Computed values

1. Se3Sn2Sr (space group Immm): DFT-HSE06 atomic volume 28.6 A^3/atom
2. hexagonal Sb2Te (space group P-3m1), +1.5% uniaxial strain along [11-20]: HSE06+D3(BJ) atomic volume 29.7 A^3/atom
3. Al3Pd7 (space group C2/m), -2.4% biaxial strain in the (010) plane: DFT-HSE06 atomic volume 14.1 A^3/atom
4. ordered LaAs0.8P0.2 (space group R-3m): DFT-r2SCAN atomic volume 29.4 A^3/atom
5. AgRu5W4 (space group C2/m): DFT-r2SCAN atomic volume 14.7 A^3/atom
6. Au3In2Pd3 (space group Pmmm), -0.5% uniaxial strain along [001]: MACE-MPA-0 (machine-learned potential) atomic volume 17.5 A^3/atom
7. Hg2SSe3Zn2 (space group P3m1), +2.4% biaxial strain in the (0001) plane: DFT-HSE06 atomic volume 26.2 A^3/atom
8. IrLa2O5 (space group I4/m), at 5 GPa: DFT-PBEsol atomic volume 13.9 A^3/atom
9. As3N5 (space group C2/c), at 10 GPa: PET-OMAD-S+D3(BJ) (machine-learned potential) atomic volume 12.1 A^3/atom
10. Ge3SSe3Te2 (space group P3m1): rev-vdW-DF2 atomic volume 23.8 A^3/atom
11. O6V2Zr (space group Cm), spins parallel: DFT-r2SCAN atomic volume 11.3 A^3/atom
12. Cl (space group Cmce): HSE06+D3 atomic volume 31.6 A^3/atom [experiment: volume = 29.12 Å³/atom (160 K, diffraction)]
13. YRh6Ge4 (space group P-6m2): SevenNet-0 (machine-learned potential) atomic volume 15.8 A^3/atom
14. As3GaIn4Sb2 (space group Cm), +0.5% biaxial strain in the (100) plane: DFT-r2SCAN atomic volume 30.0 A^3/atom
15. C4Hf3Mo (space group I4/mmm): r2SCAN+SOC atomic volume 11.8 A^3/atom
16. Al6Co8InSi (space group Fmmm): MACE-MPA-0 (machine-learned potential) atomic volume 11.9 A^3/atom
17. Al2Se3 (space group Pna21), at 6 GPa: DFT-PBEsol atomic volume 19.8 A^3/atom [experiment: Al2Se3 (Cc) at ambient pressure: volume = 24.63 Å³/atom (diffraction)]
18. HfTiAg (space group I4mm): MS-PBEl atomic volume 18.7 A^3/atom
19. CGe3Si2 (space group P3m1), +2% biaxial strain in the (10-10) plane: DFT-r2SCAN atomic volume 18.7 A^3/atom
20. C2GaOTi4 (space group P-6m2): DFT-HSE06 atomic volume 11.6 A^3/atom
21. AgGaZr (space group P-62m): DFT-r2SCAN atomic volume 18.5 A^3/atom
22. Au2S4SiSr (space group I222): DFT-HSE06 atomic volume 24.4 A^3/atom
23. CsRb2Ag3As2 (space group R-3m), -3% biaxial strain in the (0001) plane: DFT-PBEsol atomic volume 28.6 A^3/atom
24. C8H4Cl2N2 (space group C2/c), at 2 GPa: r2SCAN+D3(BJ)-ATM atomic volume 10.7 A^3/atom [experiment: C8H4Cl2N2 (C2/c) at ambient pressure: volume = 12.25 Å³/atom (120 K, diffraction)]
25. AuIn4La12Pd (space group P-62m), -1.5% biaxial strain in the (0001) plane: DFT-r2SCAN atomic volume 31.8 A^3/atom
26. In4Mg4Sn (space group Cm): PET-OMAD-S (machine-learned potential) atomic volume 23.3 A^3/atom
27. Fe4GeP3Sr2 (space group Amm2): vdW-DF3-opt2 atomic volume 16.1 A^3/atom
28. Ag5Au7O16Sb4 (space group P2): DFT-PBEsol atomic volume 14.4 A^3/atom
29. Co3CuIn2 (space group P3m1), at 4.5 GPa: DFT-PBEsol atomic volume 13.8 A^3/atom
30. CrBiO3 (space group Pm-3m): DFT-PBEsol atomic volume 11.2 A^3/atom [experiment: CrBiO3 (C2/c): volume = 11.78 Å³/atom (7 K, diffraction)]
31. face-centered cubic Ar, at 1.5 GPa: vdW-DF-cx atomic volume 32.3 A^3/atom
32. MgSSeZn (space group P2/m), at 3 GPa: PET-OMat-S (machine-learned potential) atomic volume 18.0 A^3/atom